First-principles data

Compound & Space group & System & measured & Method & Remark & Result \\
\hline
AlGa5P2As4 & C2/m & - & - & GFN1-xTB (tight binding) & - & average volume per atom 19 Å^3/atom \\
Cs2NbCl4I2 & I4/mmm & - & - & PET-OMat-S (machine-learned potential) & without LO-TO splitting & highest-frequency Γ mode without LO–TO splitting 296 cm-1 \\
MoReS3Se & Pmm2 & - & - & HSE06+D3(BJ) & - & density of states within about 0.4 eV of the Fermi energy 0.381 states/eV per atom \\
Sr4Ir2CoPt & Pm & - & - & vdW-DF2 & - & magnetic moment per atom 0.2 Bohr magnetons per atom \\
KNaLaNbO5(1 0 0) surface & P4/nmm & 11.5 Å film & - & MS0 & - & CBM depth below vacuum 0.9 eV \\
YIrSn(0 0 1) surface & Pnma & 11.9 Å film & - & r2SCAN & - & surface energy σ 1.4 J/m^2 \\
Pb2SnS2Se & Pm & neutral Pb vacancy (site 3 of 4), 24-atom cell, from the pure elements & - & PBEsol & - & defect formation enthalpy ΔHf 1.7 eV \\
Mg4CuGa(0 0 1) surface & C2/c & 7.2 Å film & - & PBEsol & - & surface energy σ 1.0 J/m^2 \\
ScMo2Fe9 & R-3m & neutral V(Fe) (7-fold site), 36-atom cell, from the pure elements & - & SevenNet-l3i5 (machine-learned potential) & - & defect formation enthalpy ΔHf 1.1 eV \\
Hf3ZrPt4Al2Bi2 & C2 & - & - & PBEsol & - & ΔEf -0.9 eV/atom \\
BaZn3Ga & I4mm & - & - & PET-MAD-S 1.6 (machine-learned potential) & - & ΔEf -0.3 eV/atom \\
Ga4PBi3 & P-43m & - & - & PBEsol+D3(BJ) & - & density of states within about 0.4 eV of the Fermi energy 0.098 states/eV per atom \\
YSc2Al6(10-10) surface & P6/mmm & 6.7 Å film & - & HSE06 & doubtful: it includes the strain energy of another functional's geometry & surface energy σ 1.4 J/m^2 \\
Sb3Te2 & R-3m & - & - & r2SCAN+SOC & doubtful: it includes the strain energy of another functional's geometry & ΔEf 0.0 eV/atom \\
Zr2PdH2 & - & film with its surfaces parallel to the (100) planes, about 8 Å thick & - & SOGGA & - & density of states within about 0.2 eV of the Fermi energy 0.829 states/eV per atom \\
SnSO & P213 & - & - & PBEsol & - & theoretical VBM–CBM gap 0.2 eV \\
SrNiSi3(1 0 0) surface & I4mm & 8.3 Å film & - & PBEsol & - & workfunction 3.8 eV \\
PbMn2I6 & C2/m & ultrathin sheet, 2 layers & - & MS0 & - & magnetic moment per atom 1.1 Bohr magnetons per atom \\
La3Ni3Ge2 & - & (001) film, about 8 Å thick (on the ordered crystal's own axes), with Y for the outermost La & - & PBEsol & - & theoretical VBM–CBM gap 0.0 eV \\
LiOH & P4/nmm & neutral O(i), 48-atom cell, from the pure elements & - & r2SCAN+D3(BJ) & - & defect formation enthalpy ΔHf 1.2 eV \\
InAl3P3Sb(11-20) surface & R3m & 10.1 Å film & - & HSEsol & - & theoretical direct band gap 1.470 eV \\
Ta4WRu3 & I4/mmm & neutral V(Ta), 32-atom cell & - & r2SCAN-L & - & density of states within about 0.4 eV of the Fermi energy 0.596 states/eV per atom \\
NbPtGe & Pnma & - & - & mBEEF & - & density of states within about 0.4 eV of the Fermi energy 0.559 states/eV per atom \\
tetragonal BaMoO4 & - & - & band gap = 4.43 eV (Urbach fit of absorption edge) & HISS & - & theoretical VBM–CBM gap 6.5 eV \\